Calculated properties

crystal & symmetry & case & expt. & theory & remark & calculated band gap [eV] \\
\hline
Ca2MoO5 & C2 & external pressure of 6 GPa & - & DFT-PBEsol & - & 2.86 \\
TaRe & Pm-3m & - & - & vdW-DF3-opt2 & - & 0.00 \\
TiPtSi & F-43m & - & - & TPSS & - & 0.94 \\
InGaAl2P4 & Amm2 & - & - & DFT-PBEsol & - & 1.29 \\
TaRuBi & F-43m & - & - & DFT-HSE06 & - & 1.25 \\
AgLa & Pm-3m & - & band gap = 0 eV (a metal, no gap) & DFT-PBEsol & - & 0.00 \\
LaTi2Si2N & I4/mmm & - & - & DFT-PBEsol & - & 0.00 \\
InAl7N5AsP2 & Pm & uniaxial strain ∥ [010]: +2%, transverse dimensions constant & - & evGW@r2SCAN & - & 0.97 \\
AgI & P-3m1 & - & AgI (phase not stated): band gap = 2.8 eV (direct) & PBEsol+D3(BJ) & - & 1.35 \\
K2AgAuH6 & I4/mmm & - & - & MS2 & - & 1.96 \\
BaSr2Zn3O6 & C2 & - & - & HISS & - & 4.66 \\
VFeF6 & R-3 & under biaxial strain of +1% in the (0001) plane & - & DFT-HSE06 & doubtful & 2.46 \\
ScInCdAl & Pmmm & - & - & DFT-HSE06 & - & 0.00 \\
BaSrAlTaO6 & F-43m & - & - & DFT-HSE06 & - & 5.12 \\
MgIrPtZn & F-43m & - & - & DFT-r2SCAN & - & 0.00 \\
SiGeO4 & Cc & - & - & DFT-HSE06 & - & 6.65 \\
HgGa4Bi4Te & R3m & lattice fixed to that of HgGa4Sb4Te & - & DFT-HSE06 & - & 0.00 \\
Ti3Co2Ag3 & P-62m & lattice fixed to that of Ti3Co2Cu3 & - & DFT (LDA) & - & 0.00 \\
LiK2AlCl6 & Fm-3m & - & - & DFT-HSE06 & - & 5.55 \\
Na2PtP2 & Cmcm & - & - & DFT (LDA) & - & 0.00 \\
HfZrAg10 & I4/mmm & - & - & SCAN+rVV10 & - & 0.00 \\
CaPbTeBr2 & P2/m & - & - & rVV10 & - & 1.78 \\
cesium selenide (Cs2Se) & Fm-3m & lattice fixed to that of Cs2S & - & DFT-HSE06 & - & 2.85 \\
Sr3ZnIn2 & P4/mmm & - & - & DFT-PBEsol & - & 0.00 \\